Simulation summary

Nb (Im-3m), (111) surface, 6.7 Å film | rev-vdW-DF2 | WF 3.86 eV [experiment: work function = 4.36 eV (bcc, single crystal, (111) face)]
rock-salt MgS (Fm-3m, cubic), neutral S vacancy, Mg-rich case, periodic cell with 32 atoms | MACE-MPA-0 (machine-learned potential) | E_f 1.43 eV
Na4SiGeO6 (Cm) | AM05 | average volume per atom 13.7 Å^3/atom
PdNiIn3 (P3m1, trigonal), (11-20) slab, t_film = 6.7 Å | PBEsol (remark: doubtful) | electronic density of states near the Fermi level (within about 0.2 eV) 0.549 states/eV per atom
wurtzite SiC, neutral Li interstitial, Si-rich case, periodic cell with 36 atoms | PET-OMat-S (machine-learned potential) | E_f 1.56 eV
beta-Si3N4 (P63/m, hexagonal), (0001) slab, t_film = 4.4 Å | HSE06@PBE | calculated direct gap Eg,dir 2.749 eV [experiment: bulk Si3N4 (cubic spinel, Fd-3m): band gap = 4.8 eV (powder, soft X-ray absorption and emission spectroscopy)]
In2SeS (P63mc, hexagonal) | PW91 (remark: doubtful: it includes the strain energy of another functional's geometry) | heat of formation -0.52 eV/atom
L12 CoPd3 | rSCAN | electronic density of states near the Fermi level (within about 0.4 eV) 1.353 states/eV per atom | spin polarisation near the Fermi level -70.06 % | highest spin magnetic moment among all atomic sites 2.237 μ_B | ΔE_mix vs. Fm-3m Pd and Fm-3m Co 53.44 meV/atom [experiment: CoPd3 (phase not stated): ordered moment = 2 μB (for Co, neutron diffraction)]
Nb2SC MAX phase, (11-20) slab, t_film = 6.5 Å | PBEsol | surface energy 2.24 J/m^2
GaS, two-dimensional crystal | HSE06 | electron affinity (EA) 3.14 eV
N-phase NaNbO3 | PBE0@PBE | calculated direct gap Eg,dir 5.477 eV [experiment: NaNbO3 (Pbcm): smallest direct gap = 4.45 eV (295 K, spectroscopic ellipsometry)]
TiNb2Al9 (C2/m, monoclinic), (100) slab, t_film = 20.4 Å | r2SCAN+rVV10 (remark: doubtful: it includes the strain energy of another functional's geometry) | surface energy 2.01 J/m^2
fluorite-type CoSi2, (111) slab, t_film = 15.3 Å | PBEsol | WF 5.13 eV [experiment: CoSi2 (Fm-3m): work function = 4.55 eV (polycrystal)]
B2CTe (R3m, rhombohedral), two-dimensional crystal, N = 4 layers | rVV10 | electronic density of states near the Fermi level (within about 0.2 eV) 0.245 states/eV per atom
TaSbO5 (Cc, monoclinic) | MACE-MPA-0 (machine-learned potential) | heat of formation -2.23 eV/atom
TiCo3Al2 (Pmma, orthorhombic), neutral Al vacancy (site 1 of 2), simulation box of 24 atoms | PBE | mean radial displacement of the defect's first coordination shell (positive outward) -0.005 Å | largest displacement magnitude among host-lattice atoms 0.087 Å
HfZrTi2O8 (I-4, tetragonal) | GW (G0W0@PBE) | calculated band gap Eg 4.88 eV
SbFeO3 (R3m), neutral O vacancy, 30-atom cell | PBEsol | calculated largest energy gap near the Fermi level 0.338 eV
I-Cu2WS4, two-dimensional crystal, 1-layer-thick film | r2SCAN+D3(BJ) | ionisation energy 5.86 eV
CsFe2SiAs (I4mm, tetragonal), (100) slab, t_film = 5.5 Å | PBE | electronic density of states near the Fermi level (within about 0.2 eV) 0.444 states/eV per atom | spin polarisation near the Fermi level -15.53 % | highest spin magnetic moment among all atomic sites 2.448 μ_B
HfTiS2Se2 (Cm, monoclinic), two-dimensional crystal, 1-layer-thick film | PBE (remark: doubtful: it includes the strain energy of another functional's geometry) | heat of formation -1.32 eV/atom
HfZr4O10 (I4/m, tetragonal), (101) slab, t_film = 8.5 Å | PBE | electron affinity (EA) 2.65 eV
YScInN3 (P3m1, trigonal) | MACE-MPA-0+D3(BJ) (machine-learned potential) | average volume per atom 12.8 Å^3/atom
TiClF (P63/mmc, hexagonal) | LDA | average volume per atom 18.2 Å^3/atom
Al2NP (R3m, rhombohedral) | PBE | bulk modulus B0 111 GPa
YTi2Ga4 (I4/mmm, tetragonal), Ga-site Al, substituted fraction x = 1/16 | r2SCAN | electronic density of states near the Fermi level (within about 0.4 eV) 0.731 states/eV per atom
fcc Co, (110) slab, t_film = 3.7 Å | PBE | electronic density of states near the Fermi level (within about 0.2 eV) 1.501 states/eV per atom | spin polarisation near the Fermi level -79.70 % | highest spin magnetic moment among all atomic sites 1.872 μ_B
hexagonal close-packed Ag, (11-20) slab, t_film = 8.6 Å | EAM (force field) | surface energy 1.01 J/m^2 [experiment: Ag (Fm-3m): mean surface energy = 1.14 J/m² (crystal-vapor)]
ZrSn2Se3S3, sheet | rSCAN | electron effective mass m* 0.57 mₑ
Mg5ZnO6 (Cmmm, orthorhombic), neutral O vacancy (site 4 of 4), simulation box of 24 atoms | PBEsol | mean radial displacement of the defect's first coordination shell (positive outward) -0.033 Å | largest displacement magnitude among host-lattice atoms 0.262 Å
TiTaAlC (P-3m1, trigonal), (11-20) slab, t_film = 4.6 Å | r2SCAN | WF 3.82 eV
SiGe (P63mc, hexagonal), (10-10) slab, 10.2 Å layer with hydrogen surface passivation | r2SCAN | γ (relative to bulk and molecular H2) 0.213 J/m^2